DFT results

GeSe2 [C2/c] was studied in r²SCAN+D3(BJ), where its calculated band gap equals 1.33 eV. When GeSe2 (amorphous) is measured, the optical gap is 2.2 eV (optical absorption).
Bi2Te3 [R-3m] was studied in r²SCAN+D3(BJ), where its calculated band gap equals 0.46 eV. As measured, it has a band gap of 0.15 eV (tellurobismuthite).
CGeSn2 [P3m1] was studied in DFT-PBE, where its calculated band gap equals 0.00 eV.
AlInPSb [Pm] was studied in B3LYP (remark: doubtful: the step to a band edge, which was taken from another method's bands, may not hold here), where its calculated band gap equals 0.00 eV.
Within GW (G₀W₀@PBE), FLi is found to have a calculated band gap of 13.23 eV. Experimentally, FLi (Fm-3m) has an optical gap of 12.61 eV (at an unstated temperature).
AlB2Mn2 MAB phase was studied in DFT (LDA), where its calculated band gap equals 0.00 eV. In the lab, it shows a band gap of 0 eV (metallic, no gap).
Within HSEsol, ZrTiO4 [I-4m2] is found to have a calculated band gap of 3.59 eV. In experiments on ZrTiO4 (alloy, Pbcn), the band gap is 3.65 eV (diffuse reflectance at room temperature).
the (010) Mg2O3Zn surface [Immm] (d_slab = 4.3 Å) was studied in PBE0@PBE, where its calculated band gap equals 4.66 eV.
A two-dimensional (2D) nanosheet of FTl was studied in MS2, where its calculated band gap equals 3.52 eV.
Within PBE+D3(BJ), LiMg2 [P6_3/mmc] is found to have a calculated band gap of 0.00 eV.
Within rev-vdW-DF2, a two-dimensional (2D) nanosheet of GeSb2SeTe3 [R3m] (1-layer slab) is found to have a calculated band gap of 0.22 eV.
Within DFT-HSE06, the (110) surface of CdO [F-43m] (7.1 Å film) is found to have a calculated band gap of 1.74 eV. Experiment gives bulk CdO (Fm-3m) an optical gap of 2.1 eV (mostly optical values, may exceed electronic gap).
the (11-20) alpha-GaLiO2 surface [R-3m] (d_slab = 5.8 Å) was studied in HSE06@PBE, where its calculated band gap equals 4.27 eV. In experiments on bulk GaLiO2 (orthorhombic, Pna21), the band gap is 5.6 eV.
Within PBE0@PBE, the (0001) beta-N4Si3 surface (d_slab = 4.4 Å) is found to have a calculated band gap of 3.35 eV. Measurements on bulk N4Si3 (amorphous) find a band gap of 5.0 eV (298 K).
The (11-20) surface of Al3B2P2As3 [R3m] (5.6 Å film) was studied in DFT-PBE, where its calculated band gap equals 0.00 eV.
the (100) Ag2Se surface [Cmcm] (d_slab = 4.6 Å) was studied in DFT-PBEsol, where its calculated band gap equals 1.80 eV. Experimentally, bulk Ag2Se (P212121) has a band gap of 0.15 eV.
Within DFT-PBE, the (001) surface of Fe4Co [I4/mmm] (14.3 Å film) is found to have a calculated band gap of 0.00 eV.
A sheet of Sb2S3 [C2/m] (1 layer) was studied in DFT-PBE, where its calculated band gap equals 1.35 eV. Experiment gives bulk Sb2S3 (orthorhombic, Pnma) a band gap of 1.7 eV (300 K).
Al5GaN6 [P31m] was studied in HSE06@PBE, where its calculated band gap equals 5.12 eV.
The (111) surface of diamond-cubic Ge [Fd-3m] (16.4 Å film, hydrogen-capped) was studied in WC, where its calculated band gap equals 0.26 eV.
The (100) surface of Cd2Al5 [I4/mmm] (4.4 Å film) was studied in PW91, where its calculated band gap equals 0.00 eV.
the (010) O4SiSn surface [Cmmm] (d_slab = 9.7 Å) was studied in HSE06@PBE, where its calculated band gap equals 3.04 eV.
Within GFN1-xTB (tight binding), a two-dimensional (2D) nanosheet of S6SeTeZr4 is found to have a calculated band gap of 0.64 eV.
Within DFT-PBEsol, the (111) L12 AuPd3 surface [Pm-3m] (d_slab = 6.8 Å) is found to have a calculated band gap of 0.00 eV.